DFT results

Compound & Symmetry & Case & Theory & Mean atomic volume [Å³/atom] & measured \\
\hline
C$_{3}$Si$_{2}$Ta & #156 & pressurized to 6 GPa & MACE-MPA-0 (machine-learned potential) & 11 & - \\
SrAl2O4 & P21 & -1% biaxial strain in the (010) plane & r²SCAN & 14 & unstrained SrAl2O4 (P21): volume = 13.71 Å³/atom (diffraction) \\
B$_{2}$Ce$_{3}$N$_{3}$Ni$_{2}$ & #139 & (001) plane strained biaxially by +0.5% & PET-OMat-S (machine-learned potential) & 13 & unstrained B2Ce3N3Ni2 (I4/mmm): volume = 13.01 Å³/atom (diffraction) \\
LiSe & Cmce & - & PET-OMat-S (machine-learned potential) & 20 & - \\
LaLuO$_{3}$ & #156 & (11$\bar{2}$0) plane strained biaxially by -0.8% & PET-OMat-S (machine-learned potential) & 15 & - \\
MoNb$_{6}$Pd & #139 & (110) plane strained biaxially by -1.5% & PBEsol & 17 & - \\
Bi$_{2}$O$_{6}$SnZr & #146 & - & HSE06 & 15 & - \\
HfZr2Se6 & P-31c & - & r²SCAN+D3(BJ) & 25 & - \\
BBrClI & #11 & (010) plane strained biaxially by -1% & r²SCAN+D3(BJ) & 32 & - \\
La2As4O8BrCl & I4/mmm & - & r²SCAN & 15 & - \\
Co$_{2}$Fe$_{3}$Ni$_{6}$Pt & #6 & - & PET-OMat-S (machine-learned potential) & 11 & - \\
B$_{2}$Cl$_{3}$I$_{3}$ & #174 & pressurized to 1 GPa & SevenNet-l3i5+D3(BJ) (machine-learned potential) & 30 & - \\
Ni$_{5}$Sn$_{2}$ & #123 & - & MACE-MPA-0 (machine-learned potential) & 14 & - \\
GeRu$_{2}$Si & #4 & - & r²SCAN & 14 & - \\
SSb$_{2}$Se$_{2}$ & #164 & - & rev-vdW-DF2 & 27 & - \\
CuGa$_{2}$Te$_{4}$ & #121 & initial structure Fmm2 & LDA & 27 & - \\